## Ba₂O₉SrZr₃ (P-3m1, No. 164)
rigid-ion Morse (force field) results
atomic volume: 14.6 A^3/atom

## FeNiO₂ (C2/m, No. 12)
revPBE results
calculated E_gap: 0.00 eV

## AgAlO₂ (P6₃/mmc, No. 194), (0001) biaxial strain, ε = +3%
DFT-PBEsol results
minimum optical phonon frequency ω_min at the Γ point (imaginary modes negative): 54.14 1/cm
average high-frequency dielectric constant: 5.781
direction-averaged n(0): 2.404
n_e − n_o: -0.168

## monoclinic ClKO₃ (P2₁/m, No. 11)
DFT-PBEsol results
shortest K nearest-neighbour distance: 2.790 Å
distance from K to its farthest first-shell neighbor: 3.132 Å

## WMo4 (R-3m)
DFT-PBEsol results
average DOS within approximately ±0.2 eV of the Fermi level: 0.832 states/eV per atom

## Fe₃Li₃O₈Pd (R-3m, No. 166)
AM05+U results
maximum local spin moment: 4.273 Bohr magnetons

## CdGeMgO₆Sn (R3, No. 146)
GLLB-SC results
calculated E_g^dir: 3.595 eV

## Ge₂OTeZr₂ (P4mm, No. 99), pressure: 7.5 GPa
DFT-PBE results
atomic volume: 17.7 A^3/atom

## Ni₂PdPt (I4/mmm, No. 139)
DFT-PBE results
atomic volume: 13.3 A^3/atom

## rhombohedral AlBiO₃
DFT-PBEsol results
calculated E_gap: 2.79 eV

## Bi₃S₃SbTe₃ (R3m, No. 160), +2% axial strain in the [1-100] direction
PBE+D3(BJ) results
m_h* (harmonic average over directions): 0.254 m0
energy relative to the unstrained structure: 1.907 meV atom⁻¹
applied uniaxial stress (σ > 0 for tension): 1.050 GPa

## MgTe (P63/mmc), at 6 GPa
HSE06@PBE results
calculated E_g^dir: 1.360 eV
experimental value: MgTe (F-43m) at ambient pressure: band gap = 3.5 eV (quoted in the Experimental column of Table 1)

## Ag₂Cu₃NiSn₂ (R3m, No. 160), pressure: 1.5 GPa
DFT-PBE results
average DOS within approximately ±0.2 eV of the Fermi level: 0.340 states/eV per atom

## GaIn₂P₃ (Cc, No. 9)
SevenNet-0 (machine-learned potential) results
heat of formation: -0.27 eV atom⁻¹

## Ba₃HfO₉Ti₂ (P4/mmm, No. 123), [100]–[001] shear strain: +2.25%
DFT-PBEsol results
energy relative to the unstrained structure: 2.376 meV atom⁻¹
σ_shear: 2.565 GPa

## CdO₈W₂Zn (P2, No. 3), (001) biaxial strain, ε = -2%
vdW-DF-cx results
remark: doubtful
m_h* (harmonic average over directions): 1.379 m0

## Pd5AuSn2 (Amm2)
PET-OMat-S (machine-learned potential) results
G_VRH: 31.15 GPa
isotropic Young's modulus in the Voigt–Reuss–Hill (VRH) scheme: 86.90 GPa

## As₄O₃S₃ (C2, No. 5)
PBE+D3 results
m_h* (harmonic average over directions): 1.679 m0

## CdHgSeTe (P3m1)
PET-MAD-S 1.6 (machine-learned potential) results
remark: without LO-TO splitting
top zone-centre optical mode: 170 1/cm

## Ag₂AlGaO₄ (P-3m1, No. 164)
DFT-PBEsol results
total (electronic + ionic) dielectric constant: 11.0

## CN₃Zr₆ (R3, No. 146), +2.25% strain along the [0001] axis, no transverse cell relaxation
DFT-PBE results
average DOS within approximately ±0.2 eV of the Fermi level: 0.636 states/eV per atom
energy relative to the unstrained structure: 7.600 meV atom⁻¹
applied uniaxial stress (σ > 0 for tension): 7.426 GPa

## RuCo2NiSi8 (Cmmm)
DFT-PBEsol results
unit-cell parameter a: 7.611 Å
length of lattice vector b: 11.00 Å
cell length c: 3.793 Å
theoretical density: 5.251 g/cm³
nearest-neighbor distance averaged over all atoms: 2.317 Å
shortest Co nearest-neighbour distance: 2.287 Å

## In6PAs2Sb3 (Cm), +1% biaxial strain in the (100) plane, other dimensions held
DFT-r2SCAN results
average DOS within approximately ±0.4 eV of the Fermi level: 0.405 states/eV per atom
energy relative to the unstrained structure: 1.863 meV atom⁻¹
average in-plane normal stress (+ tensile, − compressive): 1.161 GPa

## HfO₆Pb₂Sn (P4/mmm, No. 123), in the Pb₂TiSnO₆ lattice
DFT-r2SCAN results
m_h* (harmonic average over directions): 0.496 m0

## Li₂Mn₉O₁₉ (C2/m, No. 12)
PBE+U results
maximum local spin moment: 3.430 Bohr magnetons

## Bi₂Pt (I4/mmm, No. 139), (001) biaxial strain, ε = -1%
PBE+D3(BJ) results
unit-cell parameter a: 3.360 Å
cell length c: 12.77 Å
theoretical density: 14.13 g/cm³
nearest-neighbor distance averaged over all atoms: 2.966 Å
shortest Bi nearest-neighbour distance: 2.966 Å
distance from Bi to its farthest first-shell neighbor: 2.966 Å
experimental value: unstrained Bi2Pt (pyrite, Pa-3): density = 13.526 g/cm³ (298 K)

## NbS₈W₃ (P-6m2, No. 187)
PBE+D3(BJ) results
remark: doubtful
average DOS within approximately ±0.4 eV of the Fermi level: 0.187 states/eV per atom

## AgCuCoSn (Pmm2), +1.5% shear strain between [010] and [100]
PET-MAD-S 1.6 (machine-learned potential) results
energy relative to the unstrained structure: 0.470 meV atom⁻¹
σ_shear: 0.681 GPa

## ordered Ta₀.₅Nb₀.₅N (Imm2, No. 44)
DFT-r2SCAN results
minimum optical phonon frequency ω_min at the Γ point (imaginary modes negative): 194.2 1/cm

## O₅VW (Pmn2₁, No. 31), (001) biaxial strain, ε = -2.4%
DFT-PBEsol results
average DOS within approximately ±0.4 eV of the Fermi level: 0.286 states/eV per atom
spin polarization near the Fermi level: 57.10 %
maximum local spin moment: 0.637 Bohr magnetons
energy relative to the unstrained structure: 13.66 meV atom⁻¹
average in-plane normal stress (+ tensile, − compressive): -7.703 GPa

## Ni₃Pt₅ (Cmm2, No. 35), (100) biaxial strain, ε = +1%
DFT-PBE results
atomic volume: 14.3 A^3/atom

## ordered Sn₁.₅Ge₁.₅N₄ (P-6, No. 174)
DFT-PBEsol results
remark: doubtful
m_h* (harmonic average over directions): 1.748 m0